First-principles data

At the DFT (PBEsol) level, wurtzite boron phosphide (at 6 GPa) (remark: without LO-TO splitting) shows a highest Γ-point phonon frequency of 834 cm^-1. In experiments on BP (zinc blende, F-43m) at ambient pressure, the highest zone-centre phonon is 794 cm⁻¹ (300 K, Raman scattering). According to PET-OMAD-S (machine-learned potential), osmium disulfide (Pnnm) (remark: without LO-TO splitting) has a highest Γ-point phonon frequency of 500 cm^-1. According to DFT (PBEsol), γ''-iron mononitride (remark: without LO-TO splitting) has a highest Γ-point phonon frequency of 661 cm^-1. At the DFT (PBEsol) level, lithium gallium oxide (I41/amd) (remark: without LO-TO splitting) shows a highest Γ-point phonon frequency of 573 cm^-1. At the DFT (PBEsol) level, fluorite cadmium(II) fluoride (remark: without LO-TO splitting) shows a highest Γ-point phonon frequency of 303 cm^-1. Experiment gives it a highest zone-centre phonon of 315 cm⁻¹ (300 K, Raman scattering). According to PET-OMAD-S (machine-learned potential), Ta2ZrC3 (I4/mmm) (remark: without LO-TO splitting) has a highest Γ-point phonon frequency of 661 cm^-1. At the DFT (PBEsol) level, Na1 O2 Tl1 (R-3m) (at 1.5 GPa) (remark: without LO-TO splitting) shows a highest Γ-point phonon frequency of 428 cm^-1. At the DFT (PBEsol) level, hcp scandium (P63/mmc) (remark: without LO-TO splitting) shows a highest Γ-point phonon frequency of 235 cm^-1. As measured, it has a highest zone-centre phonon of 230.5 cm⁻¹ (inelastic neutron scattering). At the DFT (PBEsol) level, TaMo3 (Cmmm) (remark: without LO-TO splitting) shows a highest Γ-point phonon frequency of 258 cm^-1. According to PET-OMat-S (machine-learned potential), strontium disilicide (P-3m1) (remark: without LO-TO splitting) has a highest Γ-point phonon frequency of 412 cm^-1. According to PET-OMAD-S (machine-learned potential), rhombohedral aluminium carbide (at 20 GPa) (remark: without LO-TO splitting) has a highest Γ-point phonon frequency of 950 cm^-1. In the lab, Al4C3 (R-3m) shows a highest zone-centre phonon of 864 cm⁻¹ (the highest of six Raman-active modes, at room temperature, by Raman spectroscopy, on a powder). At the PET-OMat-S (machine-learned potential) level, Mg1 S1 Se2 Zn2 (I-4m2) (remark: without LO-TO splitting) shows a highest Γ-point phonon frequency of 330 cm^-1. At the DFT (r2SCAN) level, zinc-blende BeSe (F-43m) (at 20 GPa) (remark: without LO-TO splitting) shows a highest Γ-point phonon frequency of 625 cm^-1. Experiment gives BeSe (F-43m) a highest zone-centre phonon of 501 cm⁻¹ (film, Raman scattering). According to DFT (r2SCAN), Hf1 N4 Zr3 (Cmmm) (remark: without LO-TO splitting) has a highest Γ-point phonon frequency of 508 cm^-1. According to GFN1-xTB (tight binding), Ge1 Si4 Sn1 (I-4m2) (remark: without LO-TO splitting) has a highest Γ-point phonon frequency of 455 cm^-1. According to DFT (r2SCAN), Nb2 Ta1 (Fd-3m) (on the lattice of TaV2) (remark: without LO-TO splitting) has a highest Γ-point phonon frequency of 479 cm^-1. According to PET-MAD-S 1.6 (machine-learned potential), Al1 C1 N1 W1 (P3m1) (remark: without LO-TO splitting) has a highest Γ-point phonon frequency of 738 cm^-1. According to PET-OMat-S (machine-learned potential), Al3 N1 P2 (P3m1) (remark: without LO-TO splitting) has a highest Γ-point phonon frequency of 656 cm^-1. At the PET-OMat-S+D3(BJ) (machine-learned potential) level, 3C-aluminum nitride (remark: without LO-TO splitting) shows a highest Γ-point phonon frequency of 655 cm^-1. In the lab, AlN (F-43m) shows a highest zone-centre phonon of 646 cm⁻¹ (film, infrared spectroscopic ellipsometry). At the DFT (PBEsol) level, Ag1 Cu2 Ru1 (I-4m2) (remark: without LO-TO splitting) shows a highest Γ-point phonon frequency of 241 cm^-1. According to DFT (r2SCAN), Mo1 N4 Zr3 (P-6m2) (remark: without LO-TO splitting) has a highest Γ-point phonon frequency of 592 cm^-1. According to DFT (PBEsol), GeS (R3m) (remark: without LO-TO splitting) has a highest Γ-point phonon frequency of 149 cm^-1. According to PET-OMAD-S (machine-learned potential), sodium iodide (Fm-3m) (at 0.5 GPa) (remark: without LO-TO splitting) has a highest Γ-point phonon frequency of 122 cm^-1. In experiments on NaI (Fm-3m), the highest zone-centre phonon is 115 cm⁻¹ (film, far-infrared transmission). At the DFT (PBE) level, hcp Y (P63/mmc) (remark: without LO-TO splitting) shows a highest Γ-point phonon frequency of 149 cm^-1.